formula & space group & experiment & functional & result \\
\hline
tetragonal Ba9SrTi10O30 & P4, #75 & - & HSEsol & a 8.776 Å; c 8.021 Å \\
Nb2C & Pnma & - & BEEF-vdW & a 10.971 Å; b-axis length 3.099 Å; c 4.990 Å \\
orthorhombic thallium tetrathiophosphate (Tl3PS4) & Pnma, #62 & a = 8.733, b = 10.849, c = 8.959 Å (diffraction, on the paper's own axes) & vdW-DF2 & a 9.235 Å; b-axis length 11.367 Å; c 9.434 Å \\
pyrite-type osmium ditelluride & - & a = 6.382 Å (pyrite type) & rVV10 & a 6.561 Å \\